{"compound": "HfMoNbO8Ti", "space_group": "P2, #3", "method": "LAK", "maximum local spin moment [μ_B]": 2.378}
{"compound": "ITeV", "space_group": "P2_1/m, #11", "method": "LDA", "maximum local spin moment [μ_B]": 1.868}
{"compound": "CsF4Fe", "space_group": "P4/nmm, #129", "method": "SCAN", "remark": "not the ground state", "maximum local spin moment [μ_B]": 4.303}
{"compound": "NbO4V(110)", "space_group": "C2/m, #12", "system": "11.0-Å-thick slab", "method": "HSE06", "maximum local spin moment [μ_B]": 1.620}
{"compound": "CsI3V", "space_group": "P6_3/mmc, #194", "method": "PBEsol", "remark": "not the ground state", "maximum local spin moment [μ_B]": 2.699, "measured": "ordered moment = 1.64 μB (for V, extrapolated to 0 K, by neutron scattering)"}
{"compound": "PtSe4V", "space_group": "C2/m, #12", "system": "nanosheet, 2 ML", "method": "r²SCAN+D3(BJ)", "maximum local spin moment [μ_B]": 1.288}
{"compound": "Bi3Fe3O12PbTi", "space_group": "P1, #1", "method": "r2SCAN", "remark": "not the ground state", "maximum local spin moment [μ_B]": 3.856}
{"compound": "RbTbZnTe3", "space_group": "Cmcm", "method": "BEEF-vdW", "remark": "not the ground state", "maximum local spin moment [μ_B]": 5.654}